Calculated properties

Li<sub>7</sub>Sn<sub>2</sub> (space group Cmmm, #65) by DFT (PBE) -> E<sub>f</sub> -0.38 eV atom⁻¹ [expt.: formation enthalpy = -360.9 kJ/mol, or -0.4156 eV/atom (powder, calorimetry)]
Na<sub>3</sub>H(OH)<sub>2</sub> (space group Cccm, #66) by DFT (PBE) -> E<sub>f</sub> -1.02 eV atom⁻¹
Lu<sub>2</sub>GaAlO<sub>6</sub> (space group P31m, #157) by HSE06 hybrid DFT -> E<sub>f</sub> -3.10 eV atom⁻¹
SrLuCuCoO5 (space group P4mm) by r2SCAN+rVV10 -> E<sub>f</sub> -2.33 eV atom⁻¹